PET-OMat-S (machine-learned potential) predicts that LaYV2O6 (space group P4/mmm) (remark: without LO-TO splitting) has an ω_max(Γ) of 736 1/cm.

In the lab, unstrained SiC (R3m) shows a volume of 10.33 Å³/atom (diffraction). PET-MAD-S 1.6 (machine-learned potential) gives 18H-carborundum (space group P3m1) (+1% biaxial strain in the (11-20) plane) an average volume per atom of 10.5 Å³/atom.

When Al2Cu (θ' (tetragonal), I4/mmm) at ambient pressure is measured, a = 4.06, c = 5.8 Å (precipitate in Al alloy matrix). When Al2Cu (θ, I4/mcm) at ambient pressure is measured, the density is 4.36 g/cm³. PBEsol gives Al2Cu (space group I4/mmm) (at 3 GPa) an a of 2.738 Å, a cell length c of 11.12 Å, a density ρ of 4.680 g/cm^3, a mean nearest-neighbor separation of 2.588 Å, a smallest first-neighbour distance of aluminum of 2.588 Å and a longest Al bond length in the first coordination shell of 2.875 Å.

Experiment gives NaI (Fm-3m) a static permittivity of 7.26 (NaCl type, infrared reflectivity oscillator fit). PBE+D3(BJ) gives NaI (space group Fm-3m) a total (electronic + ionic) dielectric constant of 6.8.

MACE-MPA-0 (machine-learned potential) gives an atomically thin sheet of VHfS2Se2 (+0.5% biaxial strain in its plane) a total energy per atom referenced to zero strain of 0.410 meV per atom and a mean in-plane stress (σ_xx + σ_yy)/2 (negative in compression) of 0.364 N/m.

LDA gives HfVO4 (space group R-3m) a density of states within about 0.2 eV of the Fermi energy of 0.501 states/eV per atom, a spin polarization near the Fermi level of 100 % and a largest on-site spin moment of 0.961 μ_B.

In the lab, Fe (Im-3m) shows a shear modulus of 78 GPa (polycrystal, 300 K) and a Young's modulus of 211.4 GPa (293 K, soft iron). PBEsol gives Fe (space group Fm-3m) (remark: doubtful) a density of states within about 0.2 eV of the Fermi energy of 1.629 states/eV per atom, a Fermi-surface average of v_F of 3.750 10⁵ m/s, a modulus of rigidity (Hill average) of 190.1 GPa, a VRH Young's modulus of 476.2 GPa, an elastic stiffness c11 of 473.3 GPa and an elastic stiffness c12 of 244.3 GPa.

PBEsol gives Hf3SnO8 (space group Cmmm) a ΔH_f of -3.09 eV per atom.